First-principles data

C2H12F6N6Ti in #12 was studied in SevenNet-0+D3(BJ) (machine-learned potential), where its atomic volume equals 9.8 Å3/atom.
In the lab, TaNO (P21/c) at ambient pressure shows a volume of 10.66 Å³/atom (diffraction). Within r²SCAN+SOC, β-TaNO in P21/c (at 10 GPa) is found to have an atomic volume of 10.3 Å3/atom.
CoAg6 in #166 was studied in EAM (force field), where its atomic volume equals 16.3 Å3/atom.
HfFeCoSi in P4222 was studied in PET-OMat-S (machine-learned potential), where its atomic volume equals 13.1 Å3/atom.
Within PBEsol, ZnAl2SnN4 in #6 is found to have an atomic volume of 11.9 Å3/atom.
Within HISS, Fe7Ni2 in #162 is found to have an atomic volume of 12.7 Å3/atom.
Within r2SCAN, CuHg2AlSe4 in #121 is found to have an atomic volume of 25.4 Å3/atom.
Experimentally, Ca3SiO5 (Cm) has a volume of 13.36 Å³/atom (diffraction). Within SevenNet-0 (machine-learned potential), Ca3SiO5 in I4/mcm is found to have an atomic volume of 12.6 Å3/atom.
Within PBEsol, CoCuAg in #107 (at 8 GPa) is found to have an atomic volume of 12.3 Å3/atom.
LaHfP2 in #166 was studied in r2SCAN, where its atomic volume equals 22.0 Å3/atom.
Cu6BiSn in #187 was studied in GAM, where its atomic volume equals 15.8 Å3/atom.
When MnSn2 (I4/mcm) is measured, the volume is 20.13 Å³/atom (diffraction). Within r2SCAN, MnSn2 in #139 (remark: not the ground state) is found to have an atomic volume of 22.8 Å3/atom.
NiAg3InBi in P3m1 was studied in PET-OMat-S (machine-learned potential), where its atomic volume equals 19.8 Å3/atom.
Within r2SCAN, ordered Zn0.8Hg0.2Se0.2Te0.8 in #1 (+1.6% biaxial strain in the (001) plane) is found to have an atomic volume of 29.0 Å3/atom.
PbNiBiF in #129 (-0.75% uniaxial strain along [001]) was studied in PBEsol, where its atomic volume equals 20.0 Å3/atom.
Zn3HgSe4 in Pmm2 (Pmm2 order) was studied in Stillinger-Weber (force field), where its atomic volume equals 24.0 Å3/atom.
Within r²SCAN+D3(BJ), PdN2F14 in #87 (+1.5% biaxial strain in the (001) plane) is found to have an atomic volume of 12.5 Å3/atom.
C4H12F4O2Se2Sn2 in P-1 (-2.4% uniaxial strain along [100]) was studied in r²SCAN+D3(BJ)-ATM, where its atomic volume equals 11.7 Å3/atom.
NaHg2GaS4 in I-42m (+1.5% biaxial strain in the (001) plane) was studied in HSE06, where its atomic volume equals 24.7 Å3/atom.
CSe2 in P42/mnm (at 3 GPa) was studied in LDA, where its atomic volume equals 22.1 Å3/atom.
In the lab, C12H9NOS2 (P21/c) at ambient pressure shows a volume of 11.04 Å³/atom (100 K, diffraction). Within r²SCAN+D3(BJ), C12H9NOS2 in P21/c (at 1 GPa) is found to have an atomic volume of 10.0 Å3/atom.
BaCdZn2 in #160 was studied in r2SCAN, where its atomic volume equals 26.9 Å3/atom.
Within r2SCAN, Pb4SnSe3Te2 in #107 (-1% biaxial strain in the (001) plane) is found to have an atomic volume of 31.0 Å3/atom.
Cs3RbOI2 in #71 (-1% biaxial strain in the (001) plane) was studied in r2SCAN, where its atomic volume equals 45.0 Å3/atom.
Within LDA, In2PAs in P-4m2 is found to have an atomic volume of 25.9 Å3/atom.
Within PET-MAD-S 1.6 (machine-learned potential), CdSiCl6 in #148 is found to have an atomic volume of 22.1 Å3/atom.
In the lab, VPt3 (I4/mmm) shows a volume of 14.36 Å³/atom (diffraction). TiAl3-type VPt3 was studied in r2SCAN, where its atomic volume equals 14.8 Å3/atom.
Measurements on TiO2 (I41/amd) find a volume of 11.36 Å³/atom (diffraction). Within PBEsol, anatase TiO2 in #141 is found to have an atomic volume of 11.4 Å3/atom.
Au5Cu3 in #107 (at 8 GPa) was studied in PBEsol, where its atomic volume equals 14.4 Å3/atom.
Ni5Cu3In4 in #156 (at 12 GPa) was studied in CHGNet 0.3.0 (machine-learned potential), where its atomic volume equals 13.3 Å3/atom.
As measured, C4H8I4Sn (P-421c) at ambient pressure has a volume of 19.25 Å³/atom (298 K, diffraction). C4H8I4Sn in #114 (at 6 GPa) was studied in rVV10, where its atomic volume equals 14.9 Å3/atom.
ordered In0.125Al0.875As0.875P0.125 in #8 (at 6 GPa) was studied in PET-MAD-S 1.6 (machine-learned potential), where its atomic volume equals 21.5 Å3/atom.